Computed values

| Compound | Space group | System | Theory | Remark | Result | expt. |
|---|---|---|---|---|---|---|
| Sc4MgC2S | P-6m2, No. 187 | - | r2SCAN meta-GGA | - | lattice parameter a 3.390 angstrom; lattice parameter c 14.13 angstrom | - |
| V3NbSr5O15 | P3m1, No. 156 | - | HSE06 hybrid DFT | - | ρ 5.245 g/cm^3; mean distance to the closest neighbouring atom 1.985 angstrom; lattice parameter a 5.485 angstrom; lattice parameter c 11.22 angstrom; average nearest-neighbor distance around Nb (CN = 3) 1.925 angstrom; average nearest-neighbor distance around V (CN = 3) 1.718 angstrom | - |
| TaFeO4 | C2/m, No. 12 | - | r2SCAN meta-GGA | - | absorption edge at α = 10 μm⁻¹ 2.812 eV; spectral reflectance at 589 nm 17.98 %; refractive index at a wavelength of 589 nm 2.473; k (589 nm) 0.000; refractive index at a wavelength of 193 nm 2.158; k (193 nm) 1.152 | - |
| PdCoSi | P4/nmm, No. 129 | Ge replacing Si, 1 of 8 replaced | r2SCAN meta-GGA | - | substitution energy E_sub 0.79 eV | - |
| GeSi8C | R3m | (11-20) surface, 3.7 Å film | r2SCAN meta-GGA | - | theoretical Eg^dir 0.814 eV | - |
| Sc2Mn3Ge | P63/mmc | (10-10) surface, 8.5 Å film | r2SCAN meta-GGA | doubtful | E_vac − EF 3.34 eV | - |
| CsVCl6 | C2/m | (010) surface, 6.9 Å film | r2SCAN+SOC | doubtful: it includes the strain energy of another functional's geometry | γ_surf 0.05 J/m² | - |
| PbRhZrLi | F-43m, No. 216 | (110) slab, thickness t = 9.2 Å | HISS+SOC | - | theoretical Eg^dir 0.266 eV | - |
| Al5Pd6 | C2/m, No. 12 | - | GGA-PBEsol | - | N(E) within ~0.4 eV of EF 0.388 states/eV per atom | - |
| Sn2Mg6Sr | P4/mmm, No. 123 | Bi replacing Sn, 1 of 8 replaced | r2SCAN meta-GGA | doubtful | N(E) within ~0.4 eV of EF 0.336 states/eV per atom | - |
| SrMgAgAl2 | Imm2 | (010) surface, 9.0 Å film | BEEF-vdW | doubtful | N(E) within ~0.2 eV of EF 0.644 states/eV per atom | - |
| Mg2C | Fm-3m, No. 225 | - | r2SCAN meta-GGA | - | theoretical largest energy gap near the Fermi level 1.115 eV; theoretical gap between the highest occupied and lowest unoccupied levels 1.115 eV | - |
| β-InSe | P63/mmc | sheet, 1 layer | rev-vdW-DF2 | - | CBM depth below vacuum 4.69 eV | InSe (layered, R3m): electron affinity = 4.45 eV (few layers) |
| Hf2Ge | I4/mcm | Ga substituting for Ge, 1 in 8 | r2SCAN+SOC | doubtful: it includes the strain energy of another functional's geometry | substitution energy E_sub 0.58 eV | - |
| CaI2 | R-3m, No. 166 | ultrathin sheet, layer number N = 1 | rVV10 | - | theoretical Eg^dir 4.316 eV | - |
| GaAl5In2Te3SeS4 | Cm, No. 8 | - | HSE06+D3 | - | volume per atom 26.8 Å³/atom | - |